[HSE06 hybrid DFT] Sc2Ge2Te5 [P-3m1], point defect V_{Sc}^{0}, 36-atom supercell (remark: doubtful: a missing or small moment may come from starting with too little spin, or none): calculated largest energy gap near the Fermi level = 0.829 eV, calculated energy of the lowest unoccupied state relative to the highest occupied state = 0.000 eV, total magnetization of the cell = 0.000 Bohr magnetons, maximum local spin moment = 0.000 Bohr magnetons
[DFT (PBEsol)] (11-20)-oriented PtCoO2 surface [R-3m], 4.2 Å thick: avg. NN distance r_NN = 1.865 Å, extent of the slab's atomic coordinates along the surface normal = 2.777 Å, shortest interatomic distance = 1.827 Å
[DFT (PBEsol)] SnGe4Si [C2], point defect Li_{i}^{0}, 24-atom supercell: maximum host-atom displacement = 0.227 Å
[MACE-MPA-0 (machine-learned potential)] Hf3SnGe2Si2O16 [P1]: E_form = -2.66 eV/atom
[DFT (PBEsol)] (001)-oriented LiFeO2 surface [I4_1/amd], 4.1 Å thick: net spin moment = 1.06 Bohr magnetons per atom
[DFT-LDA] NbWS2Se2 [Cm], sheet, 1 layer (remark: doubtful): work function Φ = 5.82 eV
[DFT (PBEsol)] (100)-oriented LiYAlSi2 surface [Imm2], 6.0 Å thick: density of states within about 0.2 eV of the Fermi energy = 0.543 states/eV per atom
[DFT (PBEsol)] CuAlSi2O6 [C2/c], point defect Hg_{Al}, 1 out of 4: ⟨d_NN⟩ (dopant site, 4-fold coordination) = 2.296 Å, ΔV_atom/V_atom = -5.587 %
[MACE-MPA-0 (machine-learned potential)] TaNbW2C4 [P3m1], point defect V_{W}^{0} (site 1 of 2), 32 atoms per supercell, pure elements as reference: formation energy = 2.59 eV
[r2SCAN meta-GGA] CaTe2 [Pa-3], P substituting for Te, 1 in 16: length of lattice vector a = 7.540 Å, avg. dopant–NN distance = 2.442 Å, ΔV_atom/V_atom = -1.644 %
[r2SCAN meta-GGA] Ti2PtNiSi2 [Pmn2_1], point defect Pd_{Pt}, 1 out of 4 (remark: doubtful: the average over energy may be far from the value at the Fermi level itself, and can even change the other way): density of states within about 0.4 eV of the Fermi energy = 0.430 states/eV per atom
[CHGNet 0.3.0 (machine-learned potential)] (100)-oriented InBi surface [P4/nmm], 7.3 Å thick: specific surface energy = 0.09 J m-2
[rSCAN] PtPdSi2 [P2_1/m], point defect Ge_{Si} (site 1 of 2), 6.25% Ge-doped: density of states within about 0.4 eV of the Fermi energy = 0.246 states/eV per atom
[GFN1-xTB (tight binding)] MgZnGa4O8 [F-43m]: VRH shear modulus G = 37.73 GPa, E_VRH = 100.1 GPa, Γ-point frequency of the computational cell's topmost phonon branch = 522.6 cm^-1, alloy formation enthalpy from the Fd-3m parent compounds MgGa2O4 and ZnGa2O4 = -6.128 meV per atom, isotropic Poisson ratio (VRH) = 0.327, isotropic aggregate V_P = 5.313 km/s
[DFT (PBE)] (11-20)-oriented Sc3InN4 surface [R-3m], 8.1 Å thick: avg. NN distance r_NN = 2.152 Å, extent of the slab's atomic coordinates along the surface normal = 6.627 Å, shortest interatomic distance = 2.054 Å
[DFT (PBEsol)] half-Heusler LiZnN, point defect Mg_{Li}, 1 out of 16: length of lattice vector a = 4.893 Å, ⟨d_NN⟩ (dopant site, 4-fold coordination) = 2.101 Å, ΔV_atom/V_atom = 2.591 %
[r2SCAN meta-GGA] TiSiC2 [P3m1], point defect V_{Ti}^{0} (site 3 of 3), 36-atom supercell (remark: doubtful: the moment doesn't fit the electron count, so bands are partly filled on this k-mesh): total magnetization of the cell = 1.842 Bohr magnetons, maximum local spin moment = 0.336 Bohr magnetons
[DFT (PBE)] SnS2 [I4_1/amd], point defect In_{Sn}, 1 out of 8 (remark: doubtful: the moment doesn't fit the electron count, so bands are partly filled on this k-mesh): total magnetization of the cell = 0.863 Bohr magnetons, maximum local spin moment = 0.080 Bohr magnetons
[DFT (PBEsol)] SnSiO4 [Cmmm], point defect Bi_{Si}, in-plane biaxial strain of +1.5%, (001)-oriented ({001} in the tetragonal setting), 1 of 4 sites doped (remark: doubtful): total magnetization of the cell = 0.250 Bohr magnetons, maximum local spin moment = 0.053 Bohr magnetons
[PBE0@PBE] WSSe [P-3m1], sheet, 1 layer: calculated E_g^dir = 2.986 eV [measured: WSSe (alloy, P63/mmc): optical gap 1.77 eV (1 layer, micro-photoluminescence peak)]
[DFT (PBEsol)] TiMo2 [P2_1/m]: E_form = -0.09 eV/atom
[SevenNet-l3i5 (machine-learned potential)] BaSrZrTiO6 [F-43m] (remark: doubtful: the cell and its end members may not have kept one structure): alloy formation enthalpy from the Fm-3m parent compounds Ba2ZrTiO6 and Sr2ZrTiO6 = 4.201 meV per atom
[DFT (PBEsol)] TiCrBr2Cl4, two-dimensional crystal: avg. NN distance r_NN = 2.392 Å, thickness between the outermost atoms = 3.021 Å, length of lattice vector a = 6.230 Å, lattice constant b = 10.71 Å, average nearest-neighbor distance around Cl (CN = 2) = 2.368 Å, average nearest-neighbor distance around Br (CN = 2) = 2.517 Å
[DFT (PBEsol)] Co7Al9 [Pm-3m], Zn substituting for Al (next to 7 Al and 7 Co), 1 in 18: length of lattice vector a = 5.725 Å, ⟨d_NN⟩ (dopant site, 14-fold coordination) = 2.646 Å, ΔV_atom/V_atom = -0.119 %
[DFT (PBEsol)] Hf5CN4 [R-3m]: density of states within about 0.4 eV of the Fermi energy = 0.277 states/eV per atom
[DFT (PBE)] MoP [P-6m2], (11-20) surface, 9.6 Å film: work function Φ = 4.43 eV
[DFT (PBEsol)] (010)-oriented In2AlP2As surface [Cm], 4.1 Å thick: specific surface energy = 0.59 J m-2
[DFT (PBEsol)] (11-20)-oriented MgBe2As2 surface [P-3m1], 3.8 Å thick: E_vac − E_VBM = 5.33 eV
[DFT (PBEsol)] Al2TeS, two-dimensional crystal: average electron effective mass = 0.47 m_0
[DFT-LDA] HfTiS2Se2 [Pm], two-dimensional crystal, 1 ML: work function Φ = 5.65 eV
[rev-vdW-DF2] (100)-oriented SrAgSF surface [P4/nmm], 8.1 Å thick: calculated bandgap = 0.80 eV
[PET-OMat-S (machine-learned potential)] La4MnFe3Si4 [I-42m]: bulk modulus B = 65 GPa